Ba1 O6 Ta2 (P3̄1m), under biaxial strain of +1.6% in the (0001) plane; PET-OMat-S (machine-learned potential); volume: 16 Å³ per atom
Ga4 Mg1 Sr1 (P6̄m2); PBEsol; density of states within about 0.2 eV of the Fermi level: 0.270 states/eV per atom; Drude plasma energy (mean over directions): 4.249 eV; Drude plasma energy (in the basal plane): 4.690 eV; Drude plasma energy (along c): 3.188 eV; resistivity times mean free path, ρλ (mean over directions): 20.90 10⁻¹⁶ Ω m²; resistivity times mean free path, ρλ (in the basal plane): 17.54 10⁻¹⁶ Ω m²
As2 In2 K2 O1 (C2/m); r2SCAN; volume: 26 Å³ per atom
Heusler HfCo₂Ga, ε_[111] = -3%, uniaxial; HSE06; density of states within about 0.2 eV of the Fermi level: 0.500 states/eV per atom; spin polarisation near the Fermi level: -44.12 %; largest spin moment on one atom: 1.710 μB
C3 N3 Ta1 Ti5 (P4mm); PBEsol; bulk modulus: 295 GPa
Au1 I2 Rb3 (I4/mmm); r2SCAN+D3(BJ); calculated band gap: 3.3 eV
Li1 N1 Se1 Th1 (R3̄m); MACE-MPA-0+D3(BJ) (machine-learned potential); shear modulus (Hill average): 46.65 GPa; Young's modulus (Hill average): 119.5 GPa; elastic constant C11: 157.5 GPa; elastic constant C12: 68.09 GPa; elastic constant C13: 53.62 GPa; elastic constant C33: 152.0 GPa
Ir4 Mg3 Zr1 (Im3̄m); PET-OMat-S (machine-learned potential); longitudinal speed of sound in a polycrystal: 4.657 km/s; transverse speed of sound in a polycrystal: 2.539 km/s; elastic Debye temperature: 335.8 K
Cr2 Mn1 S4 (P1̄); PBEsol+SOC; net moment: 0.0 μB per atom [lab value: Cr2 Mn1 S4 (Fd-3m): net moment = 0.176 μB/atom (roughly, in a non-collinear structure of the Yafet–Kittel type, at 1.8 K, by SQUID magnetometry, on a single crystal)]
Pd1 V5 (Cmmm); r2SCAN; volume: 13 Å³ per atom
Hf2 O1 Si1 (P6₃/mmc), under biaxial strain of +1% in the (0001) plane; r2SCAN; calculated band gap: 0.0 eV
Cu1 Hf1 In1 Pt1 (F4̄3m); r2SCAN (remark: without LO-TO splitting); top optical phonon: 155 cm⁻¹
I2 K1 Tl1 (R3m); HSE06; lattice constant a: 4.926 Å; lattice constant c: 26.09 Å; density: 4.520 g/cm³; mean distance to the nearest neighbour: 3.566 Å; mean distance from Tl to its 6 nearest neighbours: 3.562 Å
B4 ZnO, under biaxial strain of -2.25% in the (101̄0) plane; PBEsol; calculated smallest direct gap: 0.698 eV [lab value: unstrained ZnO (wurtzite, P63mc): band gap = 3.37 eV]
MgIr3 (Imm2), at 6 GPa; LDA; density of states within about 0.2 eV of the Fermi level: 0.458 states/eV per atom; mean Fermi velocity: 5.651 10⁵ m/s
LaLuNb2O8 (Cm); PBEsol (remark: doubtful); hole mass (harmonic mean over directions): 2.891 m_e
Ba2SrCl6 (P-62m); PBE0-1/3+SOC; lowest optical phonon at the zone centre (negative if imaginary): 50.50 cm⁻¹
C4 Hf1 Si1 Ti2 (P3m1), under biaxial strain of +0.8% in the (0001) plane; LDA; energy relative to the unstrained cell: 1.019 meV/atom; mean in-plane stress, positive in tension: 1.808 GPa
MgBi2HfO6 (R3), +1.5% shear strain between [11-20] and [0001]; SevenNet-0 (machine-learned potential); lowest optical phonon at the zone centre (negative if imaginary): 70.56 cm⁻¹
Li2MgGeS2Se2 (C2); MS-PBEl (remark: doubtful); hole mass (harmonic mean over directions): 1.606 m_e
K1 O1 Rb1 (F4̄3m); LDA; lowest optical phonon at the zone centre (negative if imaginary): 139.6 cm⁻¹
Al8 As6 P1 Sb1 (R3m); r2SCAN; hole mass (harmonic mean over directions): 0.303 m_e
Ti2AgCuAl2 (P-6m2); r2SCAN+SOC; density of states within about 0.2 eV of the Fermi level: 0.911 states/eV per atom
Al2 Co3 W1 (P4/mmm), under biaxial strain of +1.5% in the (001) plane; r2SCAN+rVV10; volume: 12 Å³ per atom
CdZn3O4 (Amm2); PBEsol (remark: without LO-TO splitting); top optical phonon: 570 cm⁻¹
rhombohedral Bi (R-3m), +3% uniaxial strain along [1-100]; PBEsol (remark: doubtful: it relaxed to a cell whose proportions differ from the given one's by over 8%); lowest optical phonon at the zone centre (negative if imaginary): 56.52 cm⁻¹
Ca1 Rh2 Sn1 Tl1 (I4mm), external pressure of 5 GPa; PBEsol; lowest optical phonon at the zone centre (negative if imaginary): 61.98 cm⁻¹
As2 B1 Ga1 (P3m1), +2.4% biaxial (0001) strain at constant perpendicular cell length; HSE03; calculated band gap: 0.5 eV
Bi1 Li1 S2 (R3̄m); PBEsol; energy of formation: -0.6 eV per atom
Mo1 Ru1 (Pm3̄m); PBEsol; density: 11.24 g/cm³; mean distance to the nearest neighbour: 2.664 Å; lattice constant a: 3.076 Å; mean distance from the Mo site to its 8 nearest neighbours: 2.664 Å
K1 Na1 Sb2 Zn2 (P3̄m1); SOGGA; mean electron mass: 0.07 electron masses
Cu2 Ni1 (I4/mmm), ε_[110] = -2.4%, uniaxial; HSE06; volume: 11 Å³ per atom